First-principles data

| crystal | symmetry | system | functional | remark | result | experimental value |
|---|---|---|---|---|---|---|
| K2YRuO6 | Fm-3m, cubic | - | DFT-PBEsol | - | cell volume per atom 13.7 Å³ per atom | - |
| YBaCuFeO5 | P4mm, tetragonal | uniaxial [001] strain of +2%, laterally clamped | DFT-HSE06 | not the ground state | magnetic moment 0.67 μB/atom | - |
| NaZn4As3 | R-3m, rhombohedral | - | optB86b-vdW | - | cell volume per atom 20.4 Å³ per atom | volume = 20.61 Å³/atom (200 K, diffraction) |
| ordered Mg0.5Zn0.5KH2F | I4/mmm, tetragonal | - | MS-PBEl | - | heat of formation -1.04 eV atom⁻¹ | - |
| CuHg2GaS4 | I-4, tetragonal | - | DFT (LDA) | - | cell volume per atom 21.0 Å³ per atom | - |
| 3R-TaSe2 | R3m | at 4 GPa | HSE06+D3(BJ) | - | minimum optical phonon frequency ω_min at the Γ point (imaginary modes negative) 158.4 1/cm | - |
| ScZrSi2Bi2 | P4mm | - | DFT (LDA) | - | heat of formation -0.47 eV atom⁻¹ | - |
| CsAuF6 | R-3 | - | PBEsol+D3(BJ) | - | calculated lowest direct bandgap 2.315 eV | - |
| MoAgGa2 | P4/mmm, tetragonal | - | vdW-DF3-opt1 | doubtful | ⟨vF⟩ 4.247 10⁵ m/s | - |
| Ba2In6BiSb | Amm2, orthorhombic | - | DFT-HSE06 | - | cell volume per atom 32.7 Å³ per atom | - |
| BaZn | Pm-3m, cubic | - | MS1 | - | calculated band gap 0.00 eV | - |
| V2PdGa | P4/mmm, tetragonal | - | DFT-PBEsol | - | heat of formation -0.30 eV atom⁻¹ | - |